Calculated properties

Cu₃InO₂ [Cmce, no. 64] / r²SCAN / V/N 15.9 Å3/atom
PdNiNb₄S₈ [P-1, no. 2] / GFN1-xTB (tight binding) / V/N 16.4 Å3/atom
BaSrZrTaO6 [F-43m] / r2SCAN+D3(BJ)-ATM / V/N 13.9 Å3/atom
Ti₂As [I4/mmm, no. 139] / BEEF-vdW / V/N 16.1 Å3/atom
Zn₃SrHg₄O₈ [R-3m, no. 166] / r2SCAN+D3(BJ) / V/N 14.7 Å3/atom
Ag₃Cu₃O₂ [P1, no. 1] / r²SCAN / V/N 13.0 Å3/atom
Rh₄Zr₃Mg [R-3m, no. 166] / SevenNet-l3i5 (machine-learned potential) / V/N 17.5 Å3/atom
FeOsAl4 [Pmc21] / PBEsol / V/N 13.3 Å3/atom
Bi₂GaIn [C2/m, no. 12] / PBEsol / V/N 27.2 Å3/atom
La2Fe2P2N [C2/m] / PBEsol / V/N 16.0 Å3/atom
AgYSrSe₃ [P2₁/m, no. 11] / r²SCAN / V/N 26.5 Å3/atom
WMgO₄ [C2/c, no. 15] / r2SCAN+D3(BJ) / V/N 11.7 Å3/atom; vs lab value: WMgO4 (P2/c): volume 10.98 Å³/atom (diffraction)
CsLiTlBi [R3m] / r²SCAN / V/N 37.8 Å3/atom
Ga₄Pt₆CaSr [P6/mmm, no. 191] / HSE12+SOC / V/N 18.0 Å3/atom
Mg₄TeSe₃ [Pm-3m, no. 221] / HSE06 / V/N 21.8 Å3/atom
Ge2Si3 [C2/c] / HSE06 / V/N 21.0 Å3/atom
C40 TaGe₂ [P6₄22, no. 181] / mBEEF / V/N 15.5 Å3/atom; vs lab value: volume 15.79 Å³/atom (diffraction)
SbTeBr [P3m1] / r2SCAN+D3(BJ) / V/N 33.2 Å3/atom
Ag2Au7Cu [Pm] / r²SCAN / V/N 16.9 Å3/atom
AlIrTaLi [F-43m, no. 216] / PBEsol / V/N 14.2 Å3/atom
Ni5Ru3Si12 [C222] / r²SCAN / V/N 13.1 Å3/atom
rock-salt SrS [Fm-3m, no. 225] / PBEsol+D3(BJ) / V/N 25.7 Å3/atom; vs lab value: volume 27.14 Å³/atom (diffraction)
LuLaO₃ [P3m1, no. 156] / r²SCAN / V/N 14.6 Å3/atom
WTa₂HfC₄ [Cm, no. 8] / r²SCAN / V/N 11.2 Å3/atom